DFT results

Calculations on Ga2In2B2AsSb5 (Pmm2) with SCAN yield a computed E_gap of 0.00 eV.

Calculations on a neutral In monovacancy in In1 Mn2 Pd4 Sn1 (R-3m) (32-atom supercell, referenced to the pure elements) with SevenNet-0 (machine-learned potential) yield a defect formation energy of 1.68 eV.

With HSE, we obtain for Mg4IrNiIn2 (P-6m2) a formation energy per atom of -0.28 eV per atom.

With GGA-PBEsol, we obtain for the (100) surface of IrPd2Zn5 (I4/mmm) (9.7 Å film) (remark: doubtful) a near-Fermi-level density of states (DOS, window half-width ≈ 0.2 eV) of 0.393 states/eV per atom.

Calculations on MoAl5 (C2/c) with PBEsol+DMFT yield a largest screened d-shell local moment in the paramagnetic phase of 0.074 μB and a highest instantaneous on-site magnetic moment of the d electrons of 1.726 μB.

With GGA-PBEsol, we obtain for the (110) surface of HgGeSe (Pmn21) (16.6 Å film) a surface energy per unit area of 0.25 J m-2.

Calculations on Ni2CuSn (Pmmm) with GGA-PBEsol yield a V/N of 12.8 Å³/atom. Measurements on Ni2CuSn (Fm-3m) find a volume of 13.05 Å³/atom (diffraction).

With HISS, we obtain for the (1 1 0) Co7 Rh3 surface (Amm2) (slab thickness = 7.8 Å) (remark: doubtful: it includes the strain energy of another functional's geometry) a surface energy per unit area of 1.26 J m-2.

Calculations on a neutral C monovacancy in C1 Ni1 Pt1 Y2 (P4/mmm) (30-atom supercell, referenced to the pure elements) with MACE-MPA-0 (machine-learned potential) yield a defect formation energy of 0.60 eV.

With r²SCAN, we obtain for a neutral O monovacancy (next to 1 Mn and 1 Nb) in Ba3 Mn1 Nb2 O9 (P-3m1) (30-atom simulation cell) a net spin magnetisation per cell of 8 μB and a highest spin moment of any atom of 4.286 μB.

With AM05, we obtain for neutral antisite Ge on the Ru sublattice in Ge4 Ru3 W1 (R3) (32-atom simulation cell) a near-Fermi-level density of states (DOS, window half-width ≈ 0.4 eV) of 0.571 states/eV per atom.

Calculations on Si substituting for Al in Al3 Ir2 Ni1 Ti3 (P-62m) (1 in every 9 substituted) with HSE12s yield a near-Fermi-level density of states (DOS, window half-width ≈ 0.4 eV) of 0.183 states/eV per atom.

With HSE, we obtain for a neutral N interstitial in Pd5CuSn2 (Pbam) (32-atom cell) a near-Fermi-level density of states (DOS, window half-width ≈ 0.4 eV) of 0.279 states/eV per atom.

Calculations on Mo substituting for Pt in Ag3 Pt1 (Pm-3m) (x_Mo = 25%) with PBEsol+DMFT yield a largest screened d-shell local moment in the paramagnetic phase of 3.669 μB and a highest instantaneous on-site magnetic moment of the d electrons of 3.854 μB.

Calculations on the (1 0 0) N2 Ti1 V2 W1 surface (Imm2) (slab thickness = 7.9 Å) with r²SCAN yield a vacuum work function of 3.64 eV.

With HSE, we obtain for Ge substituting for Si in Ca1 Ni3 Si2 (P6/mmm) (1 in every 12 substituted) a near-Fermi-level density of states (DOS, window half-width ≈ 0.4 eV) of 0.419 states/eV per atom.

Calculations on a neutral Ga monovacancy (site 3 of 6) in As4 Ga6 N1 Sb1 (Cm) (36-atom simulation cell) with GGA-PBEsol yield a near-Fermi-level density of states (DOS, window half-width ≈ 0.4 eV) of 0.143 states/eV per atom.

Calculations on the (1 1 0) Co3 Ga2 V1 surface (P4/mmm) (slab thickness = 7.6 Å) with GGA-PBEsol yield a near-Fermi-level density of states (DOS, window half-width ≈ 0.2 eV) of 1.046 states/eV per atom.

With HSE06+D3, we obtain for a sheet of KC2N5H4O6 (P1) (2 layers) (remark: doubtful) a conduction band minimum below the vacuum level of 3.18 eV.

Calculations on a neutral vanadium monovacancy (7-fold site) in Se3 V2 (C2/m) (30-atom simulation cell) with r²SCAN (remark: doubtful) yield a near-Fermi-level density of states (DOS, window half-width ≈ 0.4 eV) of 0.412 states/eV per atom, a spin polarisation near the Fermi level of -3.51 %, a net spin magnetisation per cell of 0.472 μB and a highest spin moment of any atom of 1.203 μB.

With HSE, we obtain for neutral antisite In on the Hf sublattice in Hf1 In1 Pt4 (P2_1/m) (24-atom simulation cell) a near-Fermi-level density of states (DOS, window half-width ≈ 0.4 eV) of 0.301 states/eV per atom.

With r²SCAN, we obtain for Co4 Cu1 Fe1 Pd6 (Pmm2) a ρ of 10.29 g/cm³, a nearest-neighbor distance averaged over all atoms of 2.633 Å, a unit-cell parameter c of 10.93 Å and an avg. distance from Pd to its 12 NNs of 2.665 Å.

Calculations on neutral H at an interstitial site in Ba2 Cu1 O4 (I4/mmm) (35-atom supercell, referenced to the pure elements) with HSE (remark: doubtful: it includes the strain energy of another functional's geometry) yield a defect formation energy of -1.82 eV.

Calculations on neutral antisite Te on the Cd sublattice (next to 2 Se and 2 Te) in Cd4 Se1 Te4 Zn1 (I-4m2) (30-atom simulation cell) with MS-B86bl yield a net spin magnetisation per cell of 2 μB and a highest spin moment of any atom of 0.577 μB.